Ga₃Co₄Mn (Pmmm, No. 47), (100) plane strained biaxially by +1.6% by PET-OMat-S (machine-learned potential) → V/N 12.0 Å3/atom
C₁₄H₄S₁₂ (P1̄, No. 2), (001) plane strained biaxially by -3% by r2SCAN+D3(BJ) → V/N 14.6 Å3/atom [experiment: unstrained C14H4S12 (P-1): volume 15.67 Å³/atom (292 K, diffraction)]
Nb3W3Mo2 (Cmm2), +1% uniaxial strain along [100] by r²SCAN → V/N 16.6 Å3/atom
Ag3TlZrS4 (P-43m), -1% biaxial strain in the (001) plane by HSE06 → V/N 27.6 Å3/atom